Calculated properties

HSE06+D3 run on CClSb [I4mm], at 1.5 GPa finished: lattice constant a = 5.182 Å, lattice constant c = 7.034 Å, density = 2.975 g/cm³, mean distance to the nearest neighbour = 1.701 Å, mean distance from the Sb site to its first shell of neighbours = 1.855 Å
r2SCAN run on Ba2La2O5 [P2_1/c], under biaxial strain of -0.75% in the (001) plane finished: lattice constant a = 7.235 Å, lattice constant b = 7.102 Å, lattice constant c = 7.098 Å, density = 6.494 g/cm³, mean distance to the nearest neighbour = 2.416 Å, shortest distance from La to its first shell of neighbours = 2.260 Å
r2SCAN run on CoPtCu5 [R3m], -1.2% biaxial strain in the (0001) plane finished: lattice constant a = 2.560 Å, lattice constant c = 44.36 Å, density = 11.31 g/cm³, mean distance to the nearest neighbour = 2.530 Å, shortest distance from Co to its first shell of neighbours = 2.543 Å, longest distance from Co to its first shell of neighbours = 2.560 Å
r2SCAN run on ordered RhAl1.5In1.5 [Pmc2_1], at 2 GPa finished: lattice constant a = 7.926 Å, lattice constant b = 5.161 Å, lattice constant c = 7.034 Å, density = 7.285 g/cm³, mean distance to the nearest neighbour = 2.586 Å, shortest distance from In to its first shell of neighbours = 2.695 Å
PBEsol run on CoPtNi2Si4 [Pmm2] finished: lattice constant a = 3.158 Å, lattice constant b = 3.191 Å, lattice constant c = 9.554 Å, density = 8.345 g/cm³, mean distance to the nearest neighbour = 2.312 Å
HSE06+D3 run on C6N12O16 [P2_1/c], at 3 GPa finished: lattice constant a = 9.215 Å, lattice constant b = 9.061 Å, lattice constant c = 8.684 Å, density = 2.315 g/cm³, mean distance to the nearest neighbour = 1.246 Å, shortest distance from N to its first shell of neighbours = 1.199 Å [lab value: C6N12O16 (P21/c): a = 9.667, b = 9.63, c = 9.056 Å (single crystal, 298 K, single-crystal X-ray diffraction, on the paper's own axes)]
HSE06 run on CaOF [C2/m], under biaxial strain of +2.4% in the (001) plane finished: lattice constant a = 6.584 Å, lattice constant b = 4.020 Å, lattice constant c = 6.193 Å, density = 3.074 g/cm³, mean distance to the nearest neighbour = 2.060 Å, shortest distance from Ca to its first shell of neighbours = 2.345 Å
HSE06+D3 run on SiSe2 [P-3m1] finished: lattice constant a = 3.458 Å, lattice constant c = 6.253 Å, density = 4.770 g/cm³, mean distance to the nearest neighbour = 2.444 Å, shortest distance from Se to its first shell of neighbours = 2.444 Å, longest distance from Se to its first shell of neighbours = 2.444 Å [lab value: SiSe2 (phase not stated): density 3.665 g/cm³]
r2SCAN run on WC-type MoC, under biaxial strain of +1.5% in the (0001) plane finished: lattice constant a = 2.954 Å, lattice constant c = 2.802 Å, density = 8.465 g/cm³, mean distance to the nearest neighbour = 2.207 Å, shortest distance from Mo to its first shell of neighbours = 2.207 Å, longest distance from Mo to its first shell of neighbours = 2.207 Å [lab value: unstrained MoC (γ, hexagonal, P-6m2): a = 2.896 Å, density 8.65 g/cm³]
r2SCAN run on FePt3Ni12 [P4/mmm] finished: lattice constant a = 3.602 Å, lattice constant c = 14.34 Å, density = 12.01 g/cm³, mean distance to the nearest neighbour = 2.517 Å, shortest distance from Pt to its first shell of neighbours = 2.547 Å, longest distance from Pt to its first shell of neighbours = 2.583 Å
r2SCAN run on wolframite InTaO4 finished: lattice constant a = 4.848 Å, lattice constant b = 5.811 Å, lattice constant c = 5.179 Å, density = 8.190 g/cm³, mean distance to the nearest neighbour = 1.967 Å, β of the conventional cell = 91.30 ° [lab value: a = 4.826, b = 5.775, c = 5.155 Å (wolframite, powder XRD, on the paper's own axes)]
r2SCAN run on Ti3TaTl2C2 [P3m1], at 3 GPa finished: lattice constant a = 3.139 Å, lattice constant c = 14.12 Å, density = 10.44 g/cm³, mean distance to the nearest neighbour = 2.344 Å, shortest distance from C to its first shell of neighbours = 2.115 Å, longest distance from C to its first shell of neighbours = 2.185 Å
PBEsol run on ThBi [R-3m], +1% uniaxial strain along [0001] finished: lattice constant a = 3.610 Å, lattice constant c = 15.91 Å, density = 12.24 g/cm³, mean distance to the nearest neighbour = 3.373 Å, shortest distance from Bi to its first shell of neighbours = 3.373 Å, longest distance from Bi to its first shell of neighbours = 3.610 Å
HSE06 run on RbKCuP [P2_1/m] finished: lattice constant a = 6.122 Å, lattice constant b = 5.908 Å, lattice constant c = 6.530 Å, density = 3.231 g/cm³, mean distance to the nearest neighbour = 2.822 Å, β of the conventional cell = 107.5 °
r²SCAN+rVV10 run on Ge3Si6C5 [R3m], at 2 GPa finished: lattice constant a = 2.915 Å, lattice constant c = 72.07 Å, density = 4.194 g/cm³, mean distance to the nearest neighbour = 1.978 Å, shortest distance from C to its first shell of neighbours = 1.514 Å, longest distance from C to its first shell of neighbours = 1.935 Å
HSE06 run on ZnCd4S4Se [P1] finished: lattice constant a = 5.852 Å, lattice constant b = 7.139 Å, lattice constant c = 7.156 Å, density = 4.808 g/cm³, mean distance to the nearest neighbour = 2.464 Å